Calculated properties

In the lab, AgAlS2 (chalcopyrite, I-42d) shows a band gap of 3.13 eV. We ran HISS on AgAlS$_{2}$ (P3m1, #156) and found that its computed smallest direct gap is 3.525 eV.

Measurements on Cd2ZnSe3 (alloy, P63mc) find a band gap of 1.99 eV (295 K, photoluminescence). We ran HSE on Cd2ZnSe3 (Cc) and found that its computed smallest direct gap is 1.706 eV.

We ran DD-r2SCANH on Ba$_{2}$MgV$_{2}$O$_{8}$ (R$\bar{3}$m, #166) and found that its computed smallest direct gap is 6.748 eV.

When AlB4N5 (I-4m2) (-1% uniaxial strain along [110]) is calculated with DFT-LDA, the computed smallest direct gap is 3.690 eV.

We ran r2SCAN0 on In$_{2}$Al$_{3}$N$_{5}$ (I$\bar{4}$m2, #119) and found that its computed smallest direct gap is 3.252 eV.

When ZrSi3C4 (R3m) (on the lattice of TiSi3C4) is calculated with HSE, the computed smallest direct gap is 1.743 eV.

We ran HSE on SiGe (R-3m) (+0.75% biaxial strain in the (0001) plane) and found that its computed smallest direct gap is 1.143 eV.

We ran AM05 on Pb$_{2}$HgSeTe$_{2}$ (P1, #1) and found that its computed smallest direct gap is 0.770 eV.